ZnZr2 [I4/mmm, No. 139] was studied in PW91, where its theoretical energy gap equals 0.00 eV.

Within DFT (PBE), TiVW [Imma] (on the lattice of ZrVW) is found to have a theoretical energy gap of 0.00 eV.

Within DFT (PBE), HfMoO5 [Pm, No. 6] (+3% biaxial strain in (001), no Poisson relaxation) is found to have a theoretical energy gap of 0.75 eV.

TiPdZn2 [Fm-3m, No. 225] (uniaxial strain ∥ [110]: +1.6%) was studied in AM05, where its theoretical energy gap equals 0.00 eV.

GdErV2O8 [I-4m2, No. 119] (shear strain of +3.6% between the [110] and [001] directions) was studied in r2SCAN meta-GGA (remark: doubtful: the cells may be in different spin or electronic states, so their differences needn't come from the stated change), where its theoretical energy gap equals 3.14 eV.

BaNaAgSnSe4 [C2, No. 5] (at p = 4 GPa) was studied in DFT (PBE), where its theoretical energy gap equals 0.69 eV.

cubic SrTiO3 was studied in B3LYP, where its theoretical energy gap equals 3.69 eV. Experimentally, it has a band gap of 3.2 eV (powder, photoelectrochemical photocurrent spectrum).

Within B3PW91, In2AlAsSb2 [P3m1, No. 156] (at p = 2 GPa) is found to have a theoretical energy gap of 0.55 eV.

Within HSE06 hybrid DFT, Na2VNbO6 [Fm-3m, No. 225] is found to have a theoretical energy gap of 1.74 eV.

Within r2SCAN meta-GGA, GaAlO3 [Cm] (+2% uniaxial strain along [001]) is found to have a theoretical energy gap of 3.80 eV. Experiment gives GaAlO3 (alloy, R-3c) a band gap of 6.45 eV (film, XPS energy-loss onset).

CoAgAl2 [P4/mmm] (-1.2% biaxial strain in the (001) plane) was studied in r2SCAN meta-GGA, where its theoretical energy gap equals 0.00 eV.

ordered Sn0.0625Si0.25Ge0.6875 [Pm, No. 6] was studied in DFT (PBEsol), where its theoretical energy gap equals 0.00 eV.

Within vdW-DF-C09, Ge2V2Te5 [P-3m1, No. 164] (P-3m1 atomic arrangement with 29% mixed pairs) is found to have a theoretical energy gap of 0.00 eV.

CaMg3H8 [Immm, No. 71] (at p = 3 GPa) was studied in DFT (PBE), where its theoretical energy gap equals 2.62 eV.

TaMo2ReS8 [Pmm2] was studied in HSE06@PBE, where its theoretical energy gap equals 1.01 eV.

Mn2Fe5CoB4 [Pm, No. 6] was studied in DFT-LDA, where its theoretical energy gap equals 0.00 eV.